DFT results

With DFT (PBEsol), we obtain for Au3PSe4 (#31) a lowest optical phonon at the zone centre (negative if imaginary) of 10.67 cm⁻¹. With MACE-MPA-0+D3(BJ) (machine-learned potential), we obtain for AlInSi2O6 (#149) (remark: doubtful: the cell is unstable against strain in DFT) a shear modulus (Hill average) of 21.78 GPa, a Young's modulus (Hill average) of 56.91 GPa, an elastic constant C11 of 234.1 GPa, an elastic constant C12 of 90.62 GPa, an elastic constant C13 of 4.80 GPa and an elastic constant C33 of 23.25 GPa. With hybrid DFT (HSE06), we obtain for InGaAl2P4 (#160) a calculated band gap of 1.92 eV. With WC, we obtain for MgSn2As2 (#36) a calculated band gap of 0.00 eV. With DFT (PBEsol), we obtain for wurtzite ZnS (#186) (-3% biaxial strain in the (11-20) plane) a mean electron effective mass of 0.18 electron masses. As measured, unstrained ZnS (P63mc) has an electron mass of 0.28 m_e (experimental value quoted from Madelung's 1992 compilation). Calculations on MgGe2O5 (#63) with DFT (PBEsol) yield a formation energy of -2.01 eV per atom. Calculations on SnZnSSe (#59) with DFT (PBEsol) yield a volume of 21.3 Å³ per atom. With rVV10, we obtain for C10H5ClF2As2OS (#2) a lowest optical phonon at the zone centre (negative if imaginary) of 20.16 cm⁻¹. Calculations on Al2Se3S2 (Cm) with hybrid DFT (HSE06) yield a density of 3.500 g/cm³, a mean distance to the nearest neighbour of 2.331 Å, a lattice constant a of 10.38 Å, a lattice constant b of 6.224 Å, a lattice constant c of 7.316 Å and a β of the conventional cell of 134.6 °. With rVV10, we obtain for C2H10N2OTe3W (#14) a mean electron effective mass of 2.02 electron masses. Calculations on Ta3Mo5 (#155) with TM yield a reflectance at 589 nm of 64.74 %, a refractive index at 589 nm of 3.640, an extinction coefficient at 589 nm of 4.445, a refractive index at 193 nm of 1.416 and an extinction coefficient at 193 nm of 3.091. Calculations on YBiCu2Te4 (P2/m) with AM05 yield a volume of 27.8 Å³ per atom. Calculations on SrMoCO2 (#123) with DFT (r2SCAN) yield a formation energy of -1.47 eV per atom. Calculations on MnGa4 (Im-3m) (+2% biaxial strain in the (110) plane, other dimensions held) with hybrid DFT (HSE06) (remark: not the ground state) yield a density of states within about 0.2 eV of the Fermi level of 0.294 states/eV per atom, a spin polarisation near the Fermi level of 39.80 % and a largest spin moment on one atom of 1.828 μB. In experiments on unstrained MnGa4 (cubic PtHg4 type, Im-3m), the ordered moment is 0.8 μB (for Mn, 1.5 K, neutron powder diffraction). Calculations on Ga2SeSTe (#9) (+3% shear strain between [010] and [001]) with DFT (r2SCAN) yield a mean distance to the nearest neighbour of 2.388 Å, a shortest distance from Ga to its first shell of neighbours of 2.295 Å and a longest distance from Ga to its first shell of neighbours of 2.575 Å. With DFT (r2SCAN), we obtain for CoGaAl (#131) (+3% uniaxial strain along [001]) a lattice constant a of 4.050 Å, a lattice constant c of 5.394 Å, a density of 5.842 g/cm³, a mean distance to the nearest neighbour of 2.433 Å, a shortest distance from Co to its first shell of neighbours of 2.433 Å and a longest distance from Co to its first shell of neighbours of 2.697 Å. Calculations on Ta4Os2NiPdSn4 (#82) (-1.5% biaxial strain in the (001) plane) with DFT (PBEsol) yield a mean electron effective mass of 0.61 electron masses. Calculations on Gd2S2Te (P-3m1) (on the lattice of Ac2S2Te) with DFT (r2SCAN) yield a net magnetic moment of 2.80 μB per atom. With DFT (PBEsol), we obtain for TiAu (Pm-3m) (on the lattice of WAu) (remark: without LO-TO splitting) a highest zone-center phonon frequency of 151 cm⁻¹. Calculations on GdNiO2 (#166) with DFT (PBEsol) yield a formation energy of -2.20 eV per atom. With DFT-LDA, we obtain for Au4Zn2Al (I4/mmm) (remark: doubtful: it includes the strain energy of another functional's geometry) a formation energy of -0.24 eV per atom. Calculations on C6H7FO3 (#1) (at 1 GPa) with rVV10 (remark: doubtful) yield a hole mass (harmonic mean over directions) of 5.337 m_e. With hybrid DFT (HSE06), we obtain for CoZr4N5 (I4/m) (no spin) a volume of 11.3 Å³ per atom. Calculations on HfSi3C4 (#38) (Imm2 order with 42% unlike pairs) with PET-OMat-S (machine-learned potential) yield a formation energy of -0.05 eV per atom.